Simulation summary

compound  space group  system  method  remark  result  expt.
YMgInS4  Imma  at 300 K  r2SCAN meta-GGA  -  lattice thermal conductivity along the a axis 6.7 W/(m K); lattice thermal conductivity along [010] 6.7 W/(m K); κ$_L$ along c 6.1 W/(m K)  -
MgZn2Te3  Cc  holes  r2SCAN with spin–orbit coupling  -  S at carrier concentration 1e+18 cm⁻³ and T = 600 K 581 μV/K; S at carrier concentration 1e+19 cm⁻³ and T = 600 K 384 μV/K; S at carrier concentration 1e+20 cm⁻³ and T = 600 K 197 μV/K; S at carrier concentration 1e+21 cm⁻³ and T = 600 K 66 μV/K  -
C12H8O14Sr2  P-1  holes  r2SCAN with spin–orbit coupling  -  S at carrier concentration 1e+18 cm⁻³ and T = 600 K 700 μV/K; S at carrier concentration 1e+19 cm⁻³ and T = 600 K 502 μV/K; S at carrier concentration 1e+20 cm⁻³ and T = 600 K 304 μV/K; S at carrier concentration 1e+21 cm⁻³ and T = 600 K 106 μV/K  -
CaCoP$_4$O$_{12}$  C2/c, No. 15  -  r2SCAN+U  -  root-mean-square displacement of calcium atoms along a at 298 K 0.089 Å; u$_{rms}$(Ca) along b at 298 K 0.083 Å; r.m.s. amplitude of thermal vibration of Ca along the c-axis at T = 298 K 0.118 Å; root-mean-square displacement of cobalt atoms along a at 298 K 0.086 Å; u$_{rms}$(Co) along b at 298 K 0.086 Å; r.m.s. amplitude of thermal vibration of Co along the c-axis at T = 298 K 0.096 Å  -
BiPdSbO$_6$  P$\bar{3}$1c, No. 163  -  r2SCAN meta-GGA  -  Bi phonon band center 92 1/cm; Pd phonon band center 269 1/cm; Sb phonon band center 231 1/cm; O phonon band center 440 1/cm  -
AgZnF$_4$  P2$_1$/c, No. 14  -  r2SCAN meta-GGA  without LO-TO splitting  highest Γ-point phonon frequency 501 1/cm  -
Hf$_2$ZrN$_2$  R$\bar{3}$m, No. 166  -  r2SCAN meta-GGA  -  Drude plasma energy 3.5 eV; rms Fermi velocity √⟨v_F²⟩ 0.50 ×10⁶ m/s; Fermi-level density of states g(E$_F$) summed over spin 0.26 per eV per atom; EPC constant λ 0.34; transport e-ph coupling strength (λ$_{tr}$) 0.39; λ$_{tr}$-weighted median phonon energy 21 meV  -
La2FeGaO6  P21/c  -  r2SCAN+U  -  vibrational free energy at 50 K 57 meV atom⁻¹; vibrational free energy at 100 K 56 meV atom⁻¹; vibrational free energy at 200 K 45 meV atom⁻¹; vibrational free energy at 298 K 27 meV atom⁻¹; vibrational free energy at 600 K -68 meV atom⁻¹; vibrational free energy at 1000 K -250 meV atom⁻¹  -
strontium stannate  R$\bar{3}$c, No. 167  -  HSE06 hybrid DFT  -  ε$_{inf}$ 3.79; real part of the refractive index 1.95; double refraction 0.023; normal-incidence reflectance below the band gap 0.103; α$_e$ 7.63 Å³ per formula unit  -
ZnAl$_2$Te$_3$Se  P1, No. 1  -  r2SCAN and r2SCAN+rVV10  signs depend on the cell's orientation  ionic Pockels coefficient r41 -0.26 pm/V; ionic Pockels coefficient r52 -0.25 pm/V; ionic Pockels coefficient r63 -0.12 pm/V; ionic Pockels coefficient r51 0.21 pm/V; ionic Pockels coefficient r23 -0.06 pm/V; ionic Pockels coefficient r43 -0.18 pm/V  -
Sr4CoSbO8  Cmmm  at 300 K  r2SCAN+U  -  50% thermal conductivity accumulation frequency 103 1/cm; 90% thermal conductivity accumulation frequency 345 1/cm  -
ordered CdTe$_{0.75}$Se$_{0.25}$  R3m, No. 160  -  r2SCAN with spin–orbit coupling  The undoped crystal's own electrons and holes change the coefficient by 10 μV/K or more up to 10¹⁹ per cm³ at 900 K, and the second set's often at heavier doping and lower temperature too. Those values hang on the gap, and on giving electrons and holes the same relaxation time. r2SCAN usually makes a gap too narrow. HSE06 gives these bands a gap of 0.91 eV  undoped electrical conductivity over relaxation time at room temperature 1.6e-05 ×10¹⁸ per Ω m s; undoped electrical conductivity over relaxation time at 600 K 0.010 ×10¹⁸ per Ω m s; undoped electrical conductivity over relaxation time at 900 K 0.11 ×10¹⁸ per Ω m s  -
BaSn$_2$  P$\bar{3}$m1, No. 164  electron carriers  r2SCAN with spin–orbit coupling  The undoped crystal's own electrons and holes change the coefficient by 10 μV/K or more up to 10²⁰ per cm³ at 300 K, up to 10²⁰ at 600 K and up to 10²⁰ at 900 K, and the second set's often at heavier doping and lower temperature too. Those values, of which some even have their sign reversed, hang on the overlap, and on giving electrons and holes the same relaxation time. r2SCAN can close a real gap. HSE06 gives these bands no gap  S at carrier concentration 1e+18 cm⁻³ and T = 900 K -11 μV/K; S at carrier concentration 1e+19 cm⁻³ and T = 900 K -19 μV/K; S at carrier concentration 1e+20 cm⁻³ and T = 900 K -90 μV/K; S at carrier concentration 1e+21 cm⁻³ and T = 900 K -111 μV/K  -
Rb2Se2  P-62m  -  r2SCAN+rVV10 and r2SCAN  -  elastic stiffness C11 29.4 GPa; elastic stiffness C12 17.0 GPa; elastic stiffness C13 11.4 GPa; elastic stiffness C33 19.7 GPa; elastic stiffness C44 10.4 GPa  -
Cs$_2$SiP$_2$  Ibam, No. 72  -  r2SCAN+rVV10  -  energy above the convex hull 0.0 meV atom⁻¹; energy of cohesion 3.34 eV/atom; density ρ 3.65 g cm⁻³  -
MnScInF$_6$  P312, No. 149  -  r2SCAN+U  -  vibrational free energy at 50 K 41 meV atom⁻¹; vibrational free energy at 100 K 37 meV atom⁻¹; vibrational free energy at 200 K 18 meV atom⁻¹; vibrational free energy at 298 K -10 meV atom⁻¹; vibrational free energy at 600 K -137 meV atom⁻¹; vibrational free energy at 1000 K -363 meV atom⁻¹  -
Cu$_2$MgSiTeSe$_3$  Cm, No. 8  electron carriers  HSE06 with spin–orbit coupling  -  S at carrier concentration 1e+18 cm⁻³ and T = 900 K -458 μV/K; S at carrier concentration 1e+19 cm⁻³ and T = 900 K -271 μV/K; S at carrier concentration 1e+20 cm⁻³ and T = 900 K -144 μV/K  -
Al(SeO$_4$)F  C2/c, No. 15  300 K  r2SCAN meta-GGA  -  lattice thermal conductivity along the a axis 5.9 W/(m K); lattice thermal conductivity along [010] 6.3 W/(m K); κ$_L$ along c 6.6 W/(m K)  -
Au2AsP2  C2/m  electrons  r2SCAN with spin–orbit coupling  The undoped crystal's own electrons and holes change the coefficient by 10 μV/K or more up to 10¹⁹ per cm³ at 300 K, up to 10²⁰ at 600 K and up to 10²⁰ at 900 K, and the second set's often at heavier doping and lower temperature too. Those values hang on the overlap, and on giving electrons and holes the same relaxation time. r2SCAN can close a real gap. HSE06 gives these bands no gap  S at carrier concentration 1e+18 cm⁻³ and T = 300 K -4 μV/K; S at carrier concentration 1e+19 cm⁻³ and T = 300 K -8 μV/K; S at carrier concentration 1e+20 cm⁻³ and T = 300 K -29 μV/K; S at carrier concentration 1e+21 cm⁻³ and T = 300 K -27 μV/K  -
Mg$_6$Ni$_{16}$Si$_7$  Fm$\bar{3}$m, No. 225  -  r2SCAN meta-GGA  -  mean onsite force constant of the magnesium atoms 94 N/m; mean onsite force constant of the nickel atoms 153 N/m; mean onsite force constant of the silicon atoms 182 N/m  -
BiRhSe  P2$_1$3, No. 198  -  r2SCAN meta-GGA  -  frequency of the highest phonon mode 227 1/cm; highest zone-centre LO frequency 227 1/cm; ⟨ω$_{ph}$⟩ 151 1/cm; first-moment Debye temperature 289 K; largest gap in the vibrational density of states (VDOS) 23 1/cm; zero-point energy (ZPE) 28.0 meV atom⁻¹  -
cadmium oxide  Fm$\bar{3}$m, No. 225  electron carriers  r2SCAN with spin–orbit coupling  The undoped crystal's own electrons and holes change the coefficient by 10 μV/K or more up to 10¹⁸ per cm³ at 300 K, up to 10¹⁹ at 600 K and up to 10¹⁹ at 900 K, and the second set's often at heavier doping and lower temperature too. Those values hang on the gap, and on giving electrons and holes the same relaxation time. r2SCAN usually makes a gap too narrow. HSE06 gives these bands a gap of 0.88 eV  peak τ-scaled power factor σS²/τ at room temperature 1.3 ×10¹⁰ W/(m K² s); peak τ-scaled power factor σS²/τ at 600 K 3.2 ×10¹⁰ W/(m K² s); peak τ-scaled power factor σS²/τ at 900 K 5.8 ×10¹⁰ W/(m K² s)  -
Ca$_2$LaAgSe$_4$  P2/m, No. 10  hole carriers  HSE06 with spin–orbit coupling  -  S at carrier concentration 1e+18 cm⁻³ and T = 300 K 575 μV/K; S at carrier concentration 1e+19 cm⁻³ and T = 300 K 379 μV/K; S at carrier concentration 1e+20 cm⁻³ and T = 300 K 202 μV/K; S at carrier concentration 1e+21 cm⁻³ and T = 300 K 100 μV/K  -
Ag2AsPSe4  P1  holes  HSE06 with spin–orbit coupling  -  S at carrier concentration 1e+18 cm⁻³ and T = 900 K 771 μV/K; S at carrier concentration 1e+19 cm⁻³ and T = 900 K 572 μV/K; S at carrier concentration 1e+20 cm⁻³ and T = 900 K 374 μV/K; S at carrier concentration 1e+21 cm⁻³ and T = 900 K 181 μV/K  -
MnWO4  P2/c  -  r2SCAN+U and HSE06  -  ε$_{inf}$ 4.71; phonon contribution to the static permittivity 10.4; real part of the refractive index 2.17; double refraction 0.144; normal-incidence reflectance below the band gap 0.136; α$_e$ 9.19 Å³ per formula unit  electronic permittivity 5.59 (monoclinic wolframite-type, single crystal, along a, 10 K, polarized infrared reflectivity), refractive index 2.22 (huebnerite, at 589 nm), size of the birefringence 0.13 (hübnerite, single crystal, at 589 nm)
strontium lutetium oxide  Cmcm, No. 63  -  r2SCAN meta-GGA  -  root-mean-square displacement of oxygen atoms along a at 298 K 0.074 Å; u$_{rms}$(O) along b at 298 K 0.078 Å; r.m.s. amplitude of thermal vibration of O along the c-axis at T = 298 K 0.078 Å  -
FeB-type hafnium monosilicide  -  -  PBEsol with spin–orbit coupling  -  Drude plasma energy 2.4 eV; rms Fermi velocity √⟨v_F²⟩ 0.45 ×10⁶ m/s; ħω_ln 21 meV; coupling-weighted RMS phonon energy 28 meV; EPC constant λ × second moment of the phonon energy ⟨ω²⟩ 100 meV²; λ-weighted median phonon energy 17 meV  -
half-Heusler TaCoSn  -  -  r2SCAN meta-GGA  -  frequency of the highest phonon mode 316 1/cm; highest zone-centre LO frequency 316 1/cm; ⟨ω$_{ph}$⟩ 185 1/cm; first-moment Debye temperature 355 K; largest gap in the vibrational density of states (VDOS) 28 1/cm; zero-point energy (ZPE) 34.4 meV atom⁻¹  -
Tl$_6$TeO$_{12}$  R$\bar{3}$, No. 148  600 K  r2SCAN meta-GGA  -  frequency at which the normalised accumulated lattice thermal conductivity for 100 nm crystallites reaches 50% 45 1/cm; frequency at which the normalised accumulated lattice thermal conductivity for 100 nm crystallites reaches 90% 352 1/cm  -
CuNbO3  C2/m  electrons  HSE06 with spin–orbit coupling  -  S at carrier concentration 1e+18 cm⁻³ and T = 600 K -764 μV/K; S at carrier concentration 1e+19 cm⁻³ and T = 600 K -566 μV/K; S at carrier concentration 1e+20 cm⁻³ and T = 600 K -367 μV/K; S at carrier concentration 1e+21 cm⁻³ and T = 600 K -160 μV/K  -
CsDyS$_2$  P6$_3$/mmc, No. 194  -  r2SCAN+rVV10  without LO-TO splitting  highest Γ-point phonon frequency 291 1/cm  -
YMgTl  P-62m  electrons  HSE06 with spin–orbit coupling  -  S at carrier concentration 1e+18 cm⁻³ and T = 300 K -26 μV/K; S at carrier concentration 1e+19 cm⁻³ and T = 300 K -26 μV/K; S at carrier concentration 1e+20 cm⁻³ and T = 300 K -27 μV/K; S at carrier concentration 1e+21 cm⁻³ and T = 300 K -27 μV/K  -